At the DFT-PBEsol level, TiVNbN3 (P3m1, no. 156) (remark: doubtful) shows a N(E) within ~0.2 eV of E_F of 0.556 states/eV per atom.
According to HISS, L21 GdAg2In has a N(E) within ~0.4 eV of E_F of 0.281 states/eV per atom, a spin polarisation near the Fermi level of -12.26 % and a maximum spin magnetic moment on a single atom of 7.143 Bohr magnetons.
At the DFT-HSE06 level, Sc4ZrAg (P4/mmm, no. 123) shows a lowest optical phonon frequency at Γ (imaginary shown as negative) of 68.12 cm^-1.
At the TM level, Ag5SbO4Te (P4/nmm, no. 129) shows a N(E) within ~0.4 eV of E_F of 0.082 states/eV per atom.
At the MS-PBEl level, Hf3GeO8 (I-42m, no. 121) shows a volume of 10.8 Å3/atom.
At the MACE-MPA-0 (machine-learned potential) level, SrMn3O4 (P4/mmm, no. 123) shows a bulk elastic modulus of 75 GPa.
According to DFT-r2SCAN, Nb5CuAl4 (P4/mmm, no. 123) (under biaxial strain of -0.8% in the (110) plane) has a N(E) within ~0.2 eV of E_F of 0.577 states/eV per atom, a strain energy per atom of 0.551 meV per atom and an average in-plane stress (tensile positive) of -0.736 GPa.
According to DFT-r2SCAN, ZrGeO4 (Cmmm, no. 65) has a lowest optical phonon frequency at Γ (imaginary shown as negative) of 132.1 cm^-1.
At the DFT-PBEsol level, Sn2ZrPbO6 (P4mm, no. 99) (pressurized to 2.5 GPa) (remark: doubtful) shows a hole conductivity effective mass (directional harmonic mean) of 0.706 m0.
At the DFT-HSE06 level, Cd4S3 (R-3m) shows a calculated band gap of 0.00 eV.
According to r2SCAN+rVV10, Ga3N2P (R32, no. 155) has a volume of 19.4 Å3/atom.
According to DFT-r2SCAN, FeAg3F7 (Cmmm) (+3.6% shear strain between [100] and [001]) has a mean nearest-neighbour distance of 2.068 Å, a shortest Fe–X distance (X in the first shell) of 1.920 Å and a longest Fe–neighbour distance in the first coordination sphere of 1.951 Å.
At the r2SCAN+D3(BJ) level, CaZnAsI (R-3m, no. 166) (+3.6% shear deformation between [1-100] and [0001]) shows a mean nearest-neighbour distance of 2.788 Å, a shortest Zn–X distance (X in the first shell) of 2.539 Å and a longest Zn–neighbour distance in the first coordination sphere of 2.569 Å.
At the PET-OMat-S (machine-learned potential) level, Mo2IrCo5 (Amm2, no. 38) (+0.75% shear deformation between [010] and [100]) shows a strain energy per atom of 0.221 meV per atom and a stress in shear of 0.789 GPa.
At the DFT-r2SCAN level, Cu2GeP2 (I-42d) shows a formation energy from the elements of -0.03 eV/atom.
According to rev-vdW-DF2, Tl2O (R-3m, no. 166) has a volume of 23.3 Å3/atom. When it is measured, the volume is 22.51 Å³/atom (diffraction).
At the DFT-r2SCAN level, YIr2Si2 (P4/nmm, no. 129) (uniaxial [001] strain of +2.4%) shows a N(E) within ~0.2 eV of E_F of 0.496 states/eV per atom, a strain energy per atom of 5.093 meV per atom and a uniaxial stress (tension positive) of 4.230 GPa.
At the DFT-PBEsol level, MnNi2Mg3 (P4/mmm) (remark: not the ground state) shows a volume of 14.5 Å3/atom.
According to MACE-MPA-0 (machine-learned potential), CaZnSe2 (I-42d, no. 122) (remark: doubtful: it relaxed to a cell whose proportions differ from the given one's by over 8%) has a formation energy from the elements of -1.21 eV/atom.
At the DFT-HSE06 level, MgPd5Cd2 (I4/mmm, no. 139) shows a stiffness matrix element C33 of 140.1 GPa, a stiffness matrix element C44 of 81.03 GPa, a Voigt-Reuss-Hill Poisson ratio ν_VRH of 0.351, a longitudinal sound velocity v_l (polycrystalline) of 4.245 km/s, an isotropic aggregate V_S of 2.033 km/s and a Debye temperature from elastic wave velocities of 269.0 K.
At the MS0 level, Fe4Ni5 (I4/mmm) (remark: doubtful: it includes the strain energy of another functional's geometry) shows a formation energy from the elements of -0.06 eV/atom.
At the DFT-r2SCAN level, RbKAg2Cl6 (P-1) (at 4 GPa) shows a lattice parameter a of 3.836 Å, a lattice constant b of 7.900 Å, a lattice constant c of 8.374 Å, a ρ_calc of 3.841 g/cm^3, a mean nearest-neighbour distance of 2.500 Å and a shortest K–X distance (X in the first shell) of 2.909 Å.
At the DFT-PBEsol level, SrN6 (P21/m, no. 11) shows a G_H of 16.13 GPa, a Young's modulus E in the Hill approximation of 43.18 GPa, a Voigt-Reuss-Hill Poisson ratio ν_VRH of 0.339, a longitudinal sound velocity v_l (polycrystalline) of 4.770 km/s and an isotropic aggregate V_S of 2.356 km/s.
At the WC level, SnGe3S4 (Pmmm, no. 47) (pressurized to 1.5 GPa) shows a N(E) within ~0.2 eV of E_F of 0.035 states/eV per atom.